First-principles data

| Crystal | Space group | System | expt. | Method | Remark | Result |
|---|---|---|---|---|---|---|
| Nb2GaC MAX phase | - | (0001) biaxial strain, ε = +0.75% | - | DFT (PBEsol) | - | min. optical phonon freq. at Γ (imag. as negative) 83.38 cm-1 |
| LiYPtPb | F-43m | - | - | B3LYP | - | theoretical minimum direct band gap 1.167 eV |
| Ca1 Cl2 N2 | C2/m | - | - | MACE-MPA-0+D3(BJ) (machine-learned potential) | - | min. optical phonon freq. at Γ (imag. as negative) 46.17 cm-1 |
| CsRb5Au2Br4 | C2/m | -0.5% biaxial strain in the (001) plane | - | DSH+SOC | - | theoretical minimum direct band gap 4.762 eV |
| As1 Cu3 S1 Se3 | R3m | - | - | r2SCAN+D4 | - | ΔE_f -0.21 eV/atom |
| Nb1 S8 Sn3 | P-3m1 | - | - | HSE06+D3(BJ) | - | cell volume per atom 21.3 Å³ per atom |
| Al1 Nb1 Ru2 | Fm-3m | - | volume 14.43 Å³/atom (diffraction) | DFT (PBEsol) | - | cell volume per atom 14.4 Å³ per atom |
| Ba1 Ge1 H1 In1 | P3m1 | - | - | HSE06 hybrid DFT | - | theoretical minimum direct band gap 0.798 eV |
| Ba1 Mg2 N2 | P-3m1 | - | - | GLLB-SC | - | theoretical E_gap 2.63 eV |
| Mg2 Se3 Sn2 Te1 | Cm | - | - | AM05 | - | cell volume per atom 25.4 Å³ per atom |
| stannite Cu2CdSnS4 | I-42m | uniaxial strain ε = +3.6% along [100] | - | BEEF-vdW | - | cell volume per atom 22.5 Å³ per atom |
| Al1 Ga1 N1 P1 | P3m1 | uniaxial strain ε = -1.5% along [11-20] | - | SOGGA11 | - | total energy per atom referenced to zero strain 1.734 meV/atom; σ_uniaxial (tensile > 0) -2.406 GPa |
| Al1 As3 Ga1 In2 Sb1 | Cm | - | - | HSE06 hybrid DFT | - | theoretical minimum direct band gap 0.805 eV |
| Al3 Sn1 Sr2 | R-3m | - | - | r2SCAN meta-GGA | - | ΔE_f -0.37 eV/atom |
| Ag1 Ca1 N1 | P42/mmc | - | - | DFT (PBEsol) | - | theoretical minimum direct band gap 0.256 eV |
| Mg2Zn3Se4Te | Imm2 | at 4 GPa | - | HSE06 hybrid DFT | - | theoretical minimum direct band gap 2.557 eV |
| As3 In7 P3 Sb1 | R3m | - | - | PET-MAD-S 1.6 (machine-learned potential) | - | ΔE_f -0.34 eV/atom |
| Cs1 Nb1 O6 Te1 | P312 | - | - | DD-PBE0 | - | theoretical E_gap 4.83 eV |
| As1 Li1 Rh1 Sc1 | F-43m | - | - | HSE06 hybrid DFT | - | theoretical minimum direct band gap 1.142 eV; hole effective mass m_h* harmonically averaged over directions 0.251 m_0 |
| CaMgVI6 | P312 | +2% biaxial strain in the (0001) plane, other dimensions held | - | HSE06+D3 | - | mean NN distance 2.931 Å; shortest Mg nearest-neighbour distance 2.953 Å; distance from Mg to its farthest first-shell neighbor 2.953 Å |
| Ca2AuO2I | R-3m | - | - | DFT (PBEsol) | - | elastic stiffness constant C13 32.38 GPa; elastic stiffness constant C33 106.2 GPa; elastic stiffness constant C44 16.33 GPa; ν_H 0.325; polycrystalline longitudinal sound velocity 3.929 km/s; transverse sound velocity v_t of the polycrystalline aggregate 1.999 km/s |
| Al2 Ca1 Mg1 Zn2 | P-3m1 | - | - | r2SCAN meta-GGA | - | ρλ figure of merit for c-axis transport 18.02 10⁻¹⁶ Ω m² |
| Sb3 Si1 Ti2 | P-4m2 | - | - | r2SCAN-L | - | ΔE_f -0.33 eV/atom |
| HgAlPSe | R3m | - | - | BEEF-vdW | - | electron effective mass m* 0.06 m_0 |
| La3 Sb2 Te1 | P-3m1 | fixed Y3Sb2Te cell | - | r2SCAN meta-GGA | - | mean NN distance 3.086 Å; average distance from the La site to its 6 nearest neighbors 3.100 Å |
| Ti2Nb2C3N | Cmmm | - | - | HSE06 hybrid DFT | - | cell volume per atom 10.4 Å³ per atom |
| C2 Ti1 W1 | R3m | - | - | r2SCAN meta-GGA | - | near-Fermi-level density of states (DOS, window half-width ≈ 0.2 eV) 0.052 states/eV per atom |
| Hf1 Lu2 N2 O4 Zr1 | C2 | - | - | DFT (PBEsol) | - | min. optical phonon freq. at Γ (imag. as negative) 65.36 cm-1; ⟨ε_∞⟩ 6.095; n_avg (long-wavelength limit, mean over directions) 2.469 |
| Hf6 Pd4 Ti1 Zr1 | I4mm | - | - | PET-MAD-S 1.6 (machine-learned potential) | - | B_0 118 GPa |
| Cd1 Hg5 Se2 Te4 | Cm | at a pressure of 2 GPa | - | r2SCAN meta-GGA | - | lattice constant a 14.89 Å; length of lattice vector b 4.502 Å; c 12.65 Å; crystallographic density D_x 7.715 g/cm³; mean NN distance 2.707 Å |
| S2 Se3 Sn5 | I4/mmm | - | - | HSE06 hybrid DFT | - | cell volume per atom 26.2 Å³ per atom |
| Ca1 Nb2 O6 | C2/m | - | - | DFT (PBEsol) | doubtful | hole effective mass m_h* harmonically averaged over directions 1.376 m_0 |